Computed values

| Formula | Space group | Case | Theory | Remark | Result | lab value |
|---|---|---|---|---|---|---|
| β-LiGaO2 | - | -1% biaxial strain parallel to (010) | PBE | - | volume 11.1 Å³ per atom | unstrained LiGaO2 (Pna21): volume = 10.75 Å³/atom (diffraction) |
| SnWO5 | Pmn21 | - | PBE | - | volume 14.6 Å³ per atom | - |
| tetragonal SrCaZrTiO6 | #112 | uniaxially strained by -1% along [001] | r²SCAN+D3(BJ)-ATM | - | volume 12.4 Å³ per atom | - |
| orthorhombic TiWSi4 | #22 | - | MACE-MPA-0 (machine-learned potential) | without LO-TO splitting | highest zone-center phonon 391 cm⁻¹ | - |
| monoclinic CsAuBr3 | #12 | - | HSE06 | - | computed band gap 1.09 eV | CsAuBr3 (I4/mmm): band gap = 1.6 eV |
| cubic TiP | #225 | - | PBE | - | bulk modulus 137 GPa | - |
| orthorhombic AuAg3 | #59 | uniaxially strained by -2.4% along [010] | revPBE+D3(BJ) | - | density of states within about 0.2 eV of the Fermi level 0.246 states/eV per atom | - |
| trigonal TiSnS4 | #156 | - | PBE+D3(BJ) | - | volume 20.6 Å³ per atom | - |
| orthorhombic MnZnO2 | #26 | - | optB88-vdW | - | magnetic moment 1.25 μB per atom | - |
| In8P3As5 | Amm2 | - | PET-OMat-S (machine-learned potential) | - | formation energy -0.23 eV per atom | - |
| monoclinic Sc3Al2InN6 | #12 | - | r2SCAN | - | electron effective mass 0.33 electron masses | - |
| rhombohedral Li8IrO6 | #148 | pressurized to 2.5 GPa | PBEsol | - | computed band gap 0.00 eV | - |
| CrVBi2 | P-3m1 | - | WC | - | density of states within about 0.2 eV of the Fermi level 0.790 states/eV per atom; spin polarisation near the Fermi level 63.50 %; largest spin moment on one atom 3.451 μB | - |
| monoclinic NbCr2RuCN | #6 | -1% biaxial strain parallel to (001) | PBE | - | volume 11.0 Å³ per atom | - |
| LuPtSn | P-62m | - | rSCAN | - | volume 20.8 Å³ per atom | - |
| trigonal Hf2ZrCN2 | #164 | - | TPSS | doubtful: it includes the strain energy of another functional's geometry | formation energy -1.65 eV per atom | - |
| rhombohedral SnSi7C8 | #160 | +4.5% [11-20]/[1-100] shear strain | LDA | - | computed band gap 0.00 eV | - |
| hexagonal NbWS4 | #187 | - | optB88-vdW | - | density of states within about 0.2 eV of the Fermi level 0.454 states/eV per atom | - |
| rock-salt NbC | - | - | r2SCAN | - | elastic constant C44 184.1 GPa; Poisson's ratio (Hill average) 0.218; longitudinal speed of sound in a polycrystal 8.811 km/s; transverse speed of sound in a polycrystal 5.289 km/s; elastic Debye temperature 777.5 K | C44 = 150 GPa (rock salt, single crystal), Poisson's ratio = 0.22 (experiment of Brown et al. 1966), Debye temperature = 761 K (calorimetric, per gram-atom of alloy, low-temperature heat capacity) |
| tetragonal CdGeS2 | #140 | +3.6% biaxial strain parallel to (001) | optB88-vdW | - | computed band gap 0.00 eV | - |
| orthorhombic La5Ni2Al3 | #63 | - | PBE | - | lattice constant a 14.27 Å; lattice constant b 6.887 Å; lattice constant c 10.43 Å | - |
| Co6Pd | P-3m1 | - | EAM (force field) | - | volume 11.8 Å³ per atom | - |
| orthorhombic PtPdSi2 | #26 | -1% biaxial strain parallel to (001) | PBE | doubtful: the k-mesh, or the interpolation on it, may be too coarse | density of states within about 0.2 eV of the Fermi level 0.253 states/eV per atom | - |
| cubic SnSi3Ge4 | #215 | -2% biaxial strain parallel to (001) | PBEsol | without LO-TO splitting | highest zone-center phonon 395 cm⁻¹ | - |
| brookite TiO2 | Pbca | +1% biaxial strain in the (001) plane, other dimensions held | PBEsol | - | hole mass (harmonic mean over directions) 1.497 m_e | unstrained TiO2 (anatase, I41/amd): hole mass = 0.8 m_e (298 K) |
| monoclinic Ru2PbSi | #4 | - | MACE-MPA-0 (machine-learned potential) | - | lowest optical phonon at the zone centre (negative if imaginary) 79.10 cm⁻¹ | - |
| TlI-type AgCl | #63 | - | MACE-MPA-0+D3(BJ) (machine-learned potential) | - | formation energy -0.54 eV per atom | AgCl (Fm-3m): formation enthalpy = -127 kJ/mol (298.15 K) |
| trigonal Al2AsSb | #156 | uniaxially strained by +2% along [1-100] | r2SCAN | - | lowest optical phonon at the zone centre (negative if imaginary) 45.35 cm⁻¹ | - |
| orthorhombic Mg3ZnO4 | #44 | uniaxially strained by -1% along [100] | MACE-MPA-0 (machine-learned potential) | - | volume 11.4 Å³ per atom | - |
| MoSe2 | - | sheet | LAK | - | lowest optical phonon at the zone centre (negative if imaginary) 164.2 cm⁻¹ | - |
| Si5Ge3Sn2 | R3m | - | PBEsol | - | density of states within about 0.2 eV of the Fermi level 0.059 states/eV per atom | - |
| zinc-blende AgBr | - | +1% biaxial strain parallel to (001) | PBE | - | electron effective mass 0.21 electron masses | unstrained AgBr (Fm-3m): electron mass = 0.29 m_e (weighted average over directions) |